| crystal | symmetry | system | functional | remark | result | measured |
|---|---|---|---|---|---|---|
| wurtzite InSb | - | (11-20) surface, thickness t = 4.7 Å | GGA-PBE | - | E<sub>vac</sub> − E<sub>CBM</sub> 3.59 eV | InSb (F-43m): electron affinity 4.59 eV |
| TiCrSe2 | P-3m1 | (11-20) surface, 3.6 Å film | LDA | - | work function Φ 4.55 eV | - |
| ordered Ta<sub>0.5</sub>Nb<sub>0.5</sub>As<sub>0.5</sub>P<sub>0.5</sub> | Imm2, #44 | - | PET-OMAD-S (machine-learned potential) | - | Hill shear modulus 92.11 GPa; modulus of elasticity (Hill average) 236.0 GPa | - |
| Mg2SSe | P3m1 | (11-20) surface, 8.3 Å film | GGA-PBE | - | calculated E<sub>g</sub>^dir 2.998 eV | - |
| BiS<sub>2</sub> | C2/m, #12 | (001) surface, thickness t = 4.4 Å | GGA-PBEsol | - | surface formation energy 0.16 J/m2 | - |
| Co<sub>2</sub>Ir<sub>2</sub>C | P4/mmm, #123 | - | LDA | - | N(E) within ~0.4 eV of E<sub>F</sub> 1.467 states/eV per atom; maximum atom-resolved spin moment 0.000 μB | - |
| CoAg | R-3m | (11-20) surface, 8.1 Å film | WC | - | N(E) within ~0.2 eV of E<sub>F</sub> 1.181 states/eV per atom; spin polarisation of the electronic states near the Fermi level -68.54 %; maximum atom-resolved spin moment 1.891 μB | - |
| MgZnO2 | R-3m | (11-20) surface, 6.1 Å film | LDA | doubtful: it includes the strain energy of another functional's geometry | surface formation energy 2.25 J/m2 | - |
| rocksalt CaTe | Fm-3m, #225 | (110) surface, thickness t = 11.1 Å | LDA | - | ionisation energy 4.34 eV | - |
| GeSe | - | ultrathin sheet | MS2 | - | ionisation energy 4.62 eV | - |
| ordered Ge<sub>0.25</sub>Si<sub>0.75</sub> | R3m, #160 | (11-20) surface, slab thickness 11.6 Å, H-passivated | GGA-PBE | - | calculated energy band gap 0.94 eV | - |
| WSiGe | Pmmn, #59 | (010) surface, thickness t = 4.0 Å | revPBE | doubtful: it includes the strain energy of another functional's geometry | surface formation energy 1.73 J/m2 | - |
| TiHfCN | R3m | - | GGA-PBE | doubtful | N(E) within ~0.4 eV of E<sub>F</sub> 0.233 states/eV per atom | - |
| ordered PbS<sub>0.6</sub>Se<sub>0.2</sub>Te<sub>0.2</sub> | R3m, #160 | - | GGA-PBEsol | doubtful: the gap is so narrow that the bands may be inverted | average electron effective mass 0.12 m0 | - |
| W | Im-3m | (110) surface, 6.7 Å film | r²SCAN | - | N(E) within ~0.2 eV of E<sub>F</sub> 0.780 states/eV per atom | - |
| CsCl-type CsI | Pm-3m | (110) surface, 13.2 Å film | HSE06 | - | calculated energy band gap 4.28 eV | bulk CsI (Pm-3m): band gap 6.2 eV |
| RbNaTiF<sub>6</sub> | F-43m, #216 | (110) surface, thickness t = 12.0 Å | GGA-PBEsol | - | E<sub>vac</sub> − E<sub>CBM</sub> 4.04 eV | - |
| ordered Sc<sub>0.5</sub>Al<sub>0.5</sub>N | P-6m2, #187 | (11-20) surface, thickness t = 3.5 Å | HSE06 | - | ionisation energy 4.28 eV | - |
| BaFeO3 | Pm-3m | - | HSEsol | - | calculated energy band gap 0.00 eV | - |
| MoVS<sub>4</sub> | P-6m2, #187 | Fe substituting for vanadium, 1 out of 4 | PBE+D3(BJ) | - | N(E) within ~0.4 eV of E<sub>F</sub> 0.157 states/eV per atom; spin polarisation of the electronic states near the Fermi level -4.20 %; net μ<sub>spin</sub> per cell 0.339 μB; maximum atom-resolved spin moment 0.132 μB | - |
| Zn2SSe | C222 | under +0.75% of biaxial strain in the (110) plane ({100} on the underlying cubic axes) | PBE+D3(BJ) | - | calculated largest spacing between adjacent energy levels near the Fermi level 1.631 eV; calculated gap between the highest occupied and lowest unoccupied levels 1.631 eV | - |
| ZnSe | - | (10-10) film, about 10 Å thick | GGA-PBEsol | - | E<sub>vac</sub> − E<sub>CBM</sub> 3.95 eV | - |
| Co | - | slab cut parallel to the (0001) plane, around 14 angstroms thick, outermost cobalt swapped out for rhodium | GGA-PBE | - | magnetic moment 1.36 μB/atom | - |
| Mg<sub>2</sub>AgZn | Fm-3m, #225 | Cd substituting for Ag, 1 out of 8 | GGA-PBE | doubtful | energy of substitution 0.47 eV | - |